Simulation summary

We ran GFN1-xTB (tight binding) on SnSi5 (I-4m2) and found that its shear modulus (Hill average) is 36.08 GPa, its Young's modulus (Hill average) is 94.26 GPa, its elastic constant C11 is 135.9 GPa, its elastic constant C12 is 42.18 GPa, its elastic constant C13 is 63.50 GPa and its elastic constant C33 is 119.1 GPa.

We ran PET-OMAD-S (machine-learned potential) on Ga3 In1 Sb4 (No. 215) and found that its shear modulus (Hill average) is 24.85 GPa, its Young's modulus (Hill average) is 63.50 GPa, its highest zone-centre vibration of the computed cell is 206.5 cm⁻¹, its energy of mixing from GaSb and InSb in the F-43m structure is 11.84 meV/atom, its Poisson's ratio (Hill average) is 0.278 and its Vickers hardness (empirical estimate) is 3.752 GPa.

When cubic cadmium difluoride is calculated with r2SCAN+rVV10, the shear modulus (Hill average) is 35.92 GPa, the Young's modulus (Hill average) is 97.88 GPa, the elastic constant C11 is 194.4 GPa, the elastic constant C12 is 80.53 GPa and the elastic constant C44 is 26.16 GPa. When it is measured, the shear modulus is 33 GPa, the C11 is 184 GPa (cubic), the C12 is 67 GPa (cubic) and the C44 is 21.75 GPa.

We ran PBEsol on Cd2 S1 Te1 (No. 115) and found that its shear modulus (Hill average) is 14.87 GPa, its Young's modulus (Hill average) is 40.58 GPa, its elastic constant C11 is 76.98 GPa, its elastic constant C12 is 30.68 GPa and its elastic constant C13 is 43.54 GPa.

We ran PBEsol on fcc elemental lead and found that its shear modulus (Hill average) is 12.13 GPa, its Young's modulus (Hill average) is 33.49 GPa, its elastic constant C11 is 54.68 GPa, its elastic constant C12 is 42.77 GPa, its elastic constant C44 is 19.45 GPa and its Poisson's ratio (Hill average) is 0.381. When it is measured, the shear modulus is 5.4 GPa, the Young's modulus is 16 GPa, the C11 is 49.5 GPa (fcc, single crystal, 298 K), the C12 is 42.31 GPa (fcc, single crystal, 296 K, adiabatic), the C44 is 14.98 GPa (fcc, single crystal, 296 K) and the Poisson's ratio is 0.44 (cast).

We ran PBEsol on w-BN (P63mc) (-3.6% biaxial strain in the (10-10) plane) and found that its shear modulus (Hill average) is 430.3 GPa, its Young's modulus (Hill average) is 996.1 GPa, its energy relative to the unstrained cell is 53.88 meV/atom, its mean in-plane stress, positive in tension is -43.44 GPa and its Poisson's ratio (Hill average) is 0.158. As measured, BN (F-43m) has a Poisson's ratio of 0.12 (single crystal, dense-aggregate value from single-crystal elastic constants). As measured, unstrained BN (phase not stated) has a Young's modulus of 83 GPa (ceramic, hot pressed, about 5% porosity). As measured, unstrained BN (zincblende, F-43m) has a shear modulus of 410 GPa (ceramic, resonance ultrasound spectroscopy with micromechanics correction).

When Cs1 K2 P1 (No. 225) is calculated with PET-MAD-S 1.6+D3(BJ) (machine-learned potential), the shear modulus (Hill average) is 8.54 GPa, the Young's modulus (Hill average) is 22.49 GPa, the elastic constant C11 is 28.92 GPa, the elastic constant C12 is 16.21 GPa, the elastic constant C44 is 10.41 GPa and the Poisson's ratio (Hill average) is 0.317.

When hexagonal-diamond Ge (P63/mmc) is calculated with PBEsol, the shear modulus (Hill average) is 45.65 GPa, the Young's modulus (Hill average) is 111.2 GPa, the elastic constant C11 is 132.2 GPa, the elastic constant C12 is 37.57 GPa, the elastic constant C13 is 25.44 GPa and the elastic constant C33 is 150.9 GPa. Experimentally, Ge (Fd-3m) has a shear modulus of 54.8 GPa and a Young's modulus of 132 GPa.

When zincblende gallium monophosphide (No. 216) is calculated with PET-OMAD-S (machine-learned potential), the shear modulus (Hill average) is 44.77 GPa, the Young's modulus (Hill average) is 112.8 GPa, the elastic constant C11 is 118.6 GPa, the elastic constant C12 is 58.18 GPa, the elastic constant C44 is 58.27 GPa and the highest zone-centre vibration of the computed cell is 355.3 cm⁻¹. Experimentally, it has a shear modulus of 56.5 GPa, a Young's modulus of 139 GPa (polycrystal, 298 K), a C11 of 140.5 GPa (298 K), a C12 of 62.53 GPa (single crystal, 300 K) and a C44 of 70 GPa.

We ran PET-OMAD-S (machine-learned potential) on antiperovskite Sc3SnC and found that its shear modulus (Hill average) is 82.94 GPa, its Young's modulus (Hill average) is 196.2 GPa, its elastic constant C11 is 231.7 GPa, its elastic constant C12 is 38.98 GPa, its elastic constant C44 is 75.04 GPa and its highest zone-centre vibration of the computed cell is 547.1 cm⁻¹.

When lonsdaleite elemental silicon is calculated with PET-OMAD-S (machine-learned potential), the shear modulus (Hill average) is 49.81 GPa, the Young's modulus (Hill average) is 125.1 GPa, the energy relative to the diamond structure is 2.07 meV/atom, the Poisson's ratio (Hill average) is 0.256, the Vickers hardness (empirical estimate) is 7.521 GPa and the longitudinal speed of sound in a polycrystal is 8.076 km/s. In experiments on Si (Fd-3m), the shear modulus is 64.1 GPa, the Young's modulus is 160 GPa (roughly) and the longitudinal speed of sound is 9101 m/s. In experiments on Si (diamond cubic, Fd-3m), the Poisson's ratio is 0.28 (300 K, (100) orientation). In experiments on Si (diamond, Fd-3m), the Knoop hardness is 1150 kgf/mm², or 11.28 GPa (300 K).

We ran LDA on Cs1 F4 Rb3 (No. 221) and found that its shear modulus (Hill average) is 15.03 GPa, its Young's modulus (Hill average) is 39.66 GPa, its highest zone-centre vibration of the computed cell is 212.8 cm⁻¹, its energy of mixing from CsF and RbF in the Fm-3m structure is 14.32 meV/atom, its Poisson's ratio (Hill average) is 0.320 and its longitudinal speed of sound in a polycrystal is 3.557 km/s.

We ran PBEsol on ZnTe (zinc telluride) (No. 216) and found that its shear modulus (Hill average) is 24.16 GPa, its Young's modulus (Hill average) is 62.62 GPa, its elastic constant C11 is 72.13 GPa, its elastic constant C12 is 40.65 GPa, its elastic constant C44 is 32.20 GPa and its Poisson's ratio (Hill average) is 0.296. Experiment gives ZnTe (F-43m) a shear modulus of 23 GPa (polycrystal, 298 K), a Young's modulus of 61.1 GPa, a C11 of 71.34 GPa (cubic, single crystal, 298 K, constant E), a C12 of 40.9 GPa (cubic), a C44 of 30.8 GPa (cubic) and a Poisson's ratio of 0.3.

We ran PBEsol on GeSi7 (R3m) and found that its shear modulus (Hill average) is 60.69 GPa, its Young's modulus (Hill average) is 148.9 GPa, its elastic constant C11 is 179.3 GPa, its elastic constant C12 is 51.14 GPa and its elastic constant C13 is 41.85 GPa.

We ran PET-OMAD-S (machine-learned potential) on Cd1 Mg1 Te2 (No. 8) and found that its shear modulus (Hill average) is 11.90 GPa, its Young's modulus (Hill average) is 32.28 GPa, its highest zone-centre vibration of the computed cell is 258.0 cm⁻¹, its energy of mixing from CdTe and MgTe in the P63mc structure is 4.005 meV/atom, its Poisson's ratio (Hill average) is 0.356 and its longitudinal speed of sound in a polycrystal is 3.326 km/s.

We ran PET-OMAD-S (machine-learned potential) on A15 V3Si (Pm-3n) and found that its shear modulus (Hill average) is 86.02 GPa, its Young's modulus (Hill average) is 224.0 GPa, its elastic constant C11 is 315.1 GPa, its elastic constant C12 is 125.2 GPa, its elastic constant C44 is 80.56 GPa and its Poisson's ratio (Hill average) is 0.302. As measured, it has a Young's modulus of 213 GPa (ultrasonic), a C11 of 287.3 GPa (A15, single crystal, 298 K), a C12 of 151 GPa (single crystal, 77 K, ultrasonic), a C44 of 77.1 GPa (A15, single crystal, 77 K) and a Poisson's ratio of 0.298.

We ran PBEsol on layered LiCoO2 (R-3m) and found that its shear modulus (Hill average) is 92.11 GPa, its Young's modulus (Hill average) is 232.1 GPa, its elastic constant C11 is 370.6 GPa, its elastic constant C12 is 114.4 GPa and its elastic constant C13 is 76.51 GPa. Experimentally, LiCoO2 (R-3m) has a shear modulus of 80 GPa (pulse-echo ultrasound) and a Young's modulus of 198 GPa (pulse-echo ultrasound).

When Co1 Cu1 Mo1 Rh1 (No. 119) is calculated with PET-OMat-S (machine-learned potential), the shear modulus (Hill average) is 76.13 GPa, the Young's modulus (Hill average) is 204.9 GPa, the elastic constant C11 is 286.5 GPa, the elastic constant C12 is 215.5 GPa, the elastic constant C13 is 176.9 GPa and the elastic constant C33 is 282.9 GPa.

When AuCu3-type YSn3 is calculated with PET-MAD-S 1.6 (machine-learned potential), the shear modulus (Hill average) is 9.87 GPa, the Young's modulus (Hill average) is 27.95 GPa, the elastic constant C11 is 59.83 GPa, the elastic constant C12 is 53.81 GPa, the elastic constant C44 is 20.59 GPa and the Poisson's ratio (Hill average) is 0.416.

We ran LDA on LiI (lithium iodide) (No. 225) and found that its shear modulus (Hill average) is 17.19 GPa, its Young's modulus (Hill average) is 42.24 GPa, its elastic constant C11 is 49.35 GPa, its elastic constant C12 is 14.19 GPa and its elastic constant C44 is 16.94 GPa. When LiI (Fm-3m) is measured, the shear modulus is 10.89 GPa (NaCl structure, polycrystal, 298 K, Voigt-Reuss-Hill average of single-crystal constants, from single-crystal elastic constants), the Young's modulus is 27.45 GPa (NaCl structure, polycrystal, 298 K, Voigt-Reuss-Hill average of single-crystal constants, from single-crystal elastic constants), the C11 is 28.5 GPa (NaCl type, 298 K, adiabatic), the C12 is 14 GPa (300 K) and the C44 is 13.5 GPa (300 K).

When rocksalt rubidium chloride (No. 225) is calculated with PBE, the shear modulus (Hill average) is 7.67 GPa, the Young's modulus (Hill average) is 19.51 GPa, the elastic constant C11 is 31.78 GPa, the elastic constant C12 is 5.44 GPa, the elastic constant C44 is 5.26 GPa and the Poisson's ratio (Hill average) is 0.271. In the lab, it shows a shear modulus of 7.63 GPa (rock salt, 295 K, Hill average from single-crystal stiffnesses, ultrasonic pulse), a Young's modulus of 19 GPa (polycrystal, 298 K), a C11 of 36.4 GPa (rocksalt), a C12 of 6.2 GPa (cubic, 298 K), a C44 of 4.7 GPa (cubic, 298 K) and a Poisson's ratio of 0.299 (rock salt, 298 K, Hill average from single-crystal stiffnesses, ultrasonic pulse).

When Hf1 N2 V1 (No. 160) is calculated with PET-OMat-S (machine-learned potential), the shear modulus (Hill average) is 74.07 GPa, the Young's modulus (Hill average) is 194.8 GPa, the elastic constant C11 is 297.6 GPa, the elastic constant C12 is 130.9 GPa, the elastic constant C13 is 100.1 GPa and the elastic constant C33 is 325.4 GPa.

When NaCl-type caesium fluoride is calculated with PET-OMAD-S (machine-learned potential), the shear modulus (Hill average) is 11.07 GPa, the Young's modulus (Hill average) is 29.07 GPa, the elastic constant C11 is 47.89 GPa, the elastic constant C12 is 14.83 GPa, the elastic constant C44 is 8.42 GPa and the Poisson's ratio (Hill average) is 0.313. When it is measured, the shear modulus is 9.61 GPa (NaCl structure, polycrystal, 298 K, Voigt-Reuss-Hill average of single-crystal constants, from single-crystal elastic constants), the Young's modulus is 25.41 GPa (NaCl structure, polycrystal, 298 K, Voigt-Reuss-Hill average of single-crystal constants, from single-crystal elastic constants), the C11 is 44.06 GPa (NaCl structure), the C12 is 13.8 GPa (NaCl structure, single crystal, 298 K, adiabatic, ultrasonic), the C44 is 7.03 GPa (NaCl structure) and the Poisson's ratio is 0.323 (NaCl structure, polycrystal, 298 K, Voigt-Reuss-Hill average of single-crystal constants, from single-crystal elastic constants).

We ran PBEsol on Al2 As1 P1 (No. 115) (+3% biaxial strain in the (001) plane) and found that its shear modulus (Hill average) is 41.74 GPa, its Young's modulus (Hill average) is 104.5 GPa, its elastic constant C11 is 131.5 GPa, its elastic constant C12 is 29.56 GPa and its elastic constant C13 is 53.98 GPa.

We ran PBEsol on fcc aluminium (remark: doubtful) and found that its shear modulus (Hill average) is 29.74 GPa, its Young's modulus (Hill average) is 79.54 GPa, its Poisson's ratio (Hill average) is 0.337, its longitudinal speed of sound in a polycrystal is 6.627 km/s, its transverse speed of sound in a polycrystal is 3.283 km/s and its elastic Debye temperature is 433.2 K. When it is measured, the shear modulus is 25 GPa (approximate), the Young's modulus is 70 GPa (fcc), the Poisson's ratio is 0.355 (polycrystal, rolled), the longitudinal speed of sound is 6.42 km/s (approximate), the transverse speed of sound is 3.1 km/s (273 K) and the Debye temperature is 390 K (fcc, 298 K).

We ran PET-MAD-S 1.6 (machine-learned potential) on Al2 Cu1 Pt1 (No. 156) and found that its shear modulus (Hill average) is 49.06 GPa, its Young's modulus (Hill average) is 130.0 GPa, its elastic constant C11 is 166.2 GPa, its elastic constant C12 is 85.48 GPa, its elastic constant C13 is 93.24 GPa and its elastic constant C33 is 264.9 GPa.

When C2 Si1 Ta1 (No. 156) is calculated with MACE-MPA-0 (machine-learned potential), the shear modulus (Hill average) is 53.82 GPa, the Young's modulus (Hill average) is 146.0 GPa, the elastic constant C11 is 256.1 GPa, the elastic constant C12 is 102.8 GPa, the elastic constant C13 is 142.4 GPa and the elastic constant C33 is 238.3 GPa.

When O1 Se1 Zn2 (No. 115) is calculated with PBEsol, the shear modulus (Hill average) is 29.87 GPa, the Young's modulus (Hill average) is 80.90 GPa, the highest zone-centre vibration of the computed cell is 388.3 cm⁻¹, the Poisson's ratio (Hill average) is 0.354, the longitudinal speed of sound in a polycrystal is 4.821 km/s and the transverse speed of sound in a polycrystal is 2.290 km/s.

When delafossite copper aluminum dioxide (No. 166) is calculated with PET-OMAD-S (machine-learned potential), the shear modulus (Hill average) is 76.63 GPa, the Young's modulus (Hill average) is 201.3 GPa, the elastic constant C11 is 293.4 GPa, the elastic constant C12 is 80.34 GPa, the elastic constant C13 is 93.31 GPa and the elastic constant C33 is 570.8 GPa.

We ran rev-vdW-DF2 on SiC (carborundum) (No. 187) (-0.5% biaxial strain in the (0001) plane) and found that its shear modulus (Hill average) is 60.58 GPa, its Young's modulus (Hill average) is 150.8 GPa, its elastic constant C11 is 535.0 GPa, its elastic constant C12 is 186.5 GPa and its elastic constant C13 is 5.08 GPa. Measurements on unstrained SiC (phase not stated) find a shear modulus of 170 GPa (polycrystal, 298 K) and a Young's modulus of 410 GPa (ceramic, sintered).

When CaCl2 (calcium dichloride) (No. 225) is calculated with LDA, the shear modulus (Hill average) is 17.24 GPa, the Young's modulus (Hill average) is 46.40 GPa, the elastic constant C11 is 106.3 GPa, the elastic constant C12 is 22.08 GPa and the elastic constant C44 is 8.53 GPa.

We ran PBEsol on B2 ScIr (Pm-3m) (remark: doubtful) and found that its shear modulus (Hill average) is 40.21 GPa, its Young's modulus (Hill average) is 112.4 GPa, its elastic constant C11 is 198.2 GPa and its Poisson's ratio (Hill average) is 0.398.